Calculated properties

InGa3Al2Sb6 (Pmm2) by PET-OMAD-S (machine-learned potential) → compression modulus 48 GPa
BaN2 (I4/mmm) by PET-OMAD-S (machine-learned potential) → compression modulus 64 GPa
TaAgGa2 (P4/mmm) by hybrid DFT (HSE06) → compression modulus 143 GPa
PtPd3 (Cmmm) by PET-OMAD-S (machine-learned potential) → compression modulus 224 GPa
AuCu (#59) by PET-OMAD-S (machine-learned potential) → compression modulus 155 GPa; vs measured: AuCu (alloy, Fm-3m): bulk modulus = 163 GPa ((C11+2C12)/3 from measured elastic constants)
SiBiSe3 (#162) by rVV10 → compression modulus 28 GPa
NaAcPb2S4 (I4/mmm) by DFT-PBEsol → compression modulus 54 GPa
BaPd2Al3 (P6/mmm) by DFT-PBEsol → compression modulus 89 GPa
Sr3PbSe4 (#47) by DFT-PBEsol → compression modulus 47 GPa
AlVO4 (F-43m) by DFT (LDA) → compression modulus 101 GPa
NiSnSb (#31) by SevenNet-l3i5 (machine-learned potential) (remark: doubtful: it relaxed to a cell whose proportions differ from the given one's by over 8%) → compression modulus 84 GPa
ScIrCoIn (#216) by DFT-PBEsol → compression modulus 171 GPa